{"formula": "monoclinic Ba3Mg2O14Si4Sr", "sg": "Cm, no. 8", "xc": "r2SCAN", "remark": "signs depend on the cell's orientation", "electronic part of the linear electro-optic coefficient r11 [pm/V]": 0.09, "electronic part of the linear electro-optic coefficient r42 [pm/V]": 0.07, "electronic part of the linear electro-optic coefficient r21 [pm/V]": -0.11, "electronic part of the linear electro-optic coefficient r51 [pm/V]": -0.06, "electronic part of the linear electro-optic coefficient r23 [pm/V]": 0.07, "electronic part of the linear electro-optic coefficient r62 [pm/V]": -0.11}
{"formula": "monoclinic BaBi2O4", "sg": "C2/m, no. 12", "case": "conduction-band electrons", "xc": "HSE06 + spin-orbit coupling", "Seebeck coefficient α for a doping density of 1e+18/cm³ at 600 K [uV/K]": -598, "Seebeck coefficient α for a doping density of 1e+19/cm³ at 600 K [uV/K]": -401, "Seebeck coefficient α for a doping density of 1e+20/cm³ at 600 K [uV/K]": -208, "Seebeck coefficient α for a doping density of 1e+21/cm³ at 600 K [uV/K]": -46}
{"formula": "Sr2Ir", "sg": "Fm-3m", "xc": "r2SCAN", "SC gap [meV]": 0.047, "superconducting London penetration depth [nm]": 70, "superconducting coherence length [nm]": 1100, "phonon-enhanced Sommerfeld coefficient [mJ/(K² mol of formula units)]": 11, "spin-summed density of states at the Fermi energy [per eV per atom]": 1.04, "unscreened plasma energy ħω_pl [eV]": 3.4}
{"formula": "rhombohedral B6Ba7IrO18", "sg": "R-3, no. 148", "xc": "r2SCAN", "largest phonon frequency in the Brillouin zone [1/cm]": 1352, "highest Γ-point LO phonon wavenumber [1/cm]": 1351, "phonon band center [1/cm]": 447, "first-moment Debye temperature [K]": 858, "width of the largest phonon bandgap [1/cm]": 183, "zero-point vibrational energy [meV atom⁻¹]": 83.2}
{"formula": "trigonal EuO6SbSn", "sg": "P312, no. 149", "case": "T = 300 K", "xc": "r2SCAN", "intragrain lattice thermal conductivity along a for a grain size of 100 nm [W/mK]": 6.5, "lattice thermal conductivity along the b axis within a single 100 nm grain [W/mK]": 6.5, "single-grain lattice thermal conductivity κl (c axis, 100 nm grain) [W/mK]": 5.2}
{"formula": "monoclinic CuLaSe2", "sg": "P21/c, no. 14", "case": "hole carriers", "xc": "HSE06 + spin-orbit coupling", "maximum power factor per unit relaxation time (PF/τ) for Seebeck magnitudes ≥ 100 μV/K at 300 K [×10¹⁰ W/(m K² s)]": 3.0, "maximum power factor per unit relaxation time (PF/τ) for Seebeck magnitudes ≥ 100 μV/K at 600 K [×10¹⁰ W/(m K² s)]": 12}
{"formula": "tetragonal SmAsO4 (samarium(III) arsenate)", "sg": "I41/amd, no. 141", "case": "conduction-band electrons", "xc": "HSE06", "maximum power factor per unit relaxation time (PF/τ) for Seebeck magnitudes ≥ 100 μV/K at 900 K [×10¹⁰ W/(m K² s)]": 14}
{"formula": "In2S3", "sg": "P61", "xc": "r²SCAN+rVV10", "vibrational free energy at 50 K [meV atom⁻¹]": 35, "vibrational free energy at 100 K [meV atom⁻¹]": 31, "vibrational free energy at 200 K [meV atom⁻¹]": 12, "vibrational free energy at 298 K [meV atom⁻¹]": -18, "vibrational free energy at 600 K [meV atom⁻¹]": -150, "vibrational free energy at 1000 K [meV atom⁻¹]": -384}
{"formula": "orthorhombic As3Ga5S3", "sg": "Pmm2, no. 25", "xc": "r2SCAN", "Froehlich coupling parameter of the electron polaron": 0.298, "electron polaron binding energy [meV]": 9.8, "polaron mass for electrons [m0]": 0.16, "Fröhlich coupling constant α for holes": 0.483, "hole polaron binding energy [meV]": 17, "hole effective mass including the polaron correction [m0]": 0.35}
{"formula": "rhombohedral B3Ba3O9Y", "sg": "R-3, no. 148", "xc": "r2SCAN", "volume per atom [Å3/atom]": 14.4, "expt.": "B3Ba3O9Y (P63cm): volume = 14.03 Å³/atom (diffraction)"}
{"formula": "BiSiF7", "sg": "P21", "case": "electrons", "xc": "r²SCAN + spin-orbit coupling", "remark": "The electrons are so heavy that they may hop rather than move in bands, which the calculation assumes", "Seebeck coefficient α for a doping density of 1e+18/cm³ at 600 K [uV/K]": -780, "Seebeck coefficient α for a doping density of 1e+19/cm³ at 600 K [uV/K]": -582, "Seebeck coefficient α for a doping density of 1e+20/cm³ at 600 K [uV/K]": -383, "Seebeck coefficient α for a doping density of 1e+21/cm³ at 600 K [uV/K]": -185}
{"formula": "β-strontium orthosilicate", "sg": "P21/c, no. 14", "xc": "r2SCAN", "dE_g/dT due to thermal expansion at 300 K [meV/K]": -0.26, "thermal-expansion term of the zero-point band-gap renormalisation [meV]": -55, "band gap shift at 300 K due to zero-point and thermal lattice expansion [meV]": -108}
{"formula": "rhombohedral La2O6SnSr", "sg": "R-3, no. 148", "case": "T = 300 K", "xc": "r2SCAN", "median mean free path Λ of thermal energy carriers [nm]": 37, "median vg of heat-carrying phonons [km/s]": 2.9, "median τph (heat carriers) [ps]": 10}
{"formula": "orthorhombic Ca5STe4", "sg": "Immm, no. 71", "case": "conduction-band electrons", "xc": "r²SCAN + spin-orbit coupling", "Seebeck coefficient α for a doping density of 1e+18/cm³ at 600 K [uV/K]": -578, "Seebeck coefficient α for a doping density of 1e+19/cm³ at 600 K [uV/K]": -381, "Seebeck coefficient α for a doping density of 1e+20/cm³ at 600 K [uV/K]": -192, "Seebeck coefficient α for a doping density of 1e+21/cm³ at 600 K [uV/K]": -63}
{"formula": "ZnAlPS", "sg": "R3m", "case": "at 600 K", "xc": "r2SCAN", "lattice thermal conductivity κL [W/mK]": 9.6, "lattice thermal conductivity κ_pure of isotopically pure material [W/mK]": 9.7, "κph with boundary scattering for 100 nm grains [W/mK]": 5.4, "phonon thermal diffusivity Dph [mm²/s]": 4.8, "volumetric specific heat at constant volume [MJ/(m³ K)]": 1.99, "anharmonic linewidth/frequency (heat-capacity-weighted, %)": 2.0}
{"formula": "hexagonal SrGa2 (strontium digallide)", "sg": "P6/mmm, no. 191", "xc": "r2SCAN", "room-temperature resistivity [μΩ cm]": 28.0}
{"formula": "rhombohedral F6NiRh", "sg": "R-3, no. 148", "case": "T = 600 K", "xc": "r²SCAN+U", "cubic anharmonic force as a percentage of the harmonic force at classical thermal displacements": 25, "four-phonon percentage of the total scattering rate of heat-carrying phonons": 15, "100 × κC/(κP + κC)": 11}
{"formula": "monoclinic PbGe4O9 (lead tetragermanate)", "sg": "C2, no. 5", "xc": "r2SCAN", "remark": "signs depend on the cell's orientation", "piezoelectric coefficient d34 [pC/N]": -13.8, "piezoelectric coefficient d36 [pC/N]": -18.3}
{"formula": "fcc scandium dihydride", "xc": "r2SCAN", "median phonon energy weighted by contribution to the resistivity at 77 K [meV]": 28}
{"formula": "rhombohedral SnS2 (tin(IV) sulfide)", "sg": "R-3m, no. 166", "case": "S 2p3/2 core level", "xc": "HSE06", "binding energy below the valence band edge [eV]": 159.71}
{"formula": "monoclinic silver rhodanide", "case": "conduction-band electrons", "xc": "r²SCAN + spin-orbit coupling", "Seebeck coefficient α for a doping density of 1e+18/cm³ at 900 K [uV/K]": -732, "Seebeck coefficient α for a doping density of 1e+19/cm³ at 900 K [uV/K]": -534, "Seebeck coefficient α for a doping density of 1e+20/cm³ at 900 K [uV/K]": -338, "Seebeck coefficient α for a doping density of 1e+21/cm³ at 900 K [uV/K]": -163}
{"formula": "YBi(PO4)2", "sg": "I-4m2", "case": "at 600 K", "xc": "r2SCAN", "cutoff frequency for 50% of the phonon heat transport in 100 nm grains [1/cm]": 74, "cutoff frequency for 90% of the phonon heat transport in 100 nm grains [1/cm]": 372}
{"formula": "trigonal Cu2GaO4Sc", "sg": "P-3m1, no. 164", "case": "T = 600 K", "xc": "r2SCAN", "cubic anharmonic force as a percentage of the harmonic force at classical thermal displacements": 26, "four-phonon percentage of the total scattering rate of heat-carrying phonons": 19, "100 × κC/(κP + κC)": 6}
{"formula": "Ti4CN3", "sg": "Pm-3m", "xc": "r2SCAN", "vibrational free energy at 50 K [meV atom⁻¹]": 76, "vibrational free energy at 100 K [meV atom⁻¹]": 76, "vibrational free energy at 200 K [meV atom⁻¹]": 70, "vibrational free energy at 298 K [meV atom⁻¹]": 59, "vibrational free energy at 600 K [meV atom⁻¹]": -10, "vibrational free energy at 1000 K [meV atom⁻¹]": -157}